Computed values

Formula	Space group	System	Functional	Remark	Result	measured
monoclinic ordered W0.5Mo0.5Si2	C2/m, no. 12	(100) surface, 11.8 Å thick film	SevenNet-0 (machine-learned potential)	-	specific surface energy 1.18 J/m²	-
monoclinic SnSi4Ge4C	Cm, no. 8	-	PET-OMAD-S (machine-learned potential)	-	longitudinal wave velocity of the polycrystalline aggregate 5.619 km s⁻¹; polycrystalline transverse sound velocity 3.152 km s⁻¹; Debye temperature (elastic) 388.1 K	-
wurtzite AlAs	P63mc, no. 186	-	DFT-PBEsol	-	B0 72 GPa	AlAs (zincblende, F-43m): bulk modulus = 77 GPa
rhombohedral GeSb2Te4	R-3m, no. 166	substitutional As impurity at the Te site (next to 3 Sb and 3 Te), 1/16 substitution	DFT-PBEsol	-	DOS near EF (about ±0.4 eV) 0.391 states/eV per atom	-
Tl2O	-	substitutional F impurity at the O site in a sheet, 1/12 substitution	r²SCAN+D3(BJ)	doubtful	net magnetic moment of the simulation cell (spin only) 0.000 Bohr magnetons; max. atomic spin moment ms 0.000 Bohr magnetons	-
perovskite AlTi3C	-	neutral C vacancy, vs. pure elements, 35 atoms/cell	DFT (LDA)	doubtful: it includes the strain energy of another functional's geometry	formation energy 2.59 eV	-
orthorhombic PtTiSi	Pnma, no. 62	-	DFT-PBEsol	-	lattice parameter a 6.300 Å; lattice parameter b 3.780 Å; lattice parameter c 7.327 Å; mass density 10.32 g/cm³; mean nearest-neighbor separation 2.462 Å; minimum distance between any two atoms 2.381 Å	a = 6.335, b = 3.801, c = 7.336 Å (powder XRD, on the paper's own axes)
trigonal Zn2SrP2	P-3m1, no. 164	-	AM05	-	computed largest gap near EF 0.819 eV; computed HOMO-LUMO energy gap ΔEHL 0.819 eV	band gap = 1.7 eV (powder, diffuse reflectance)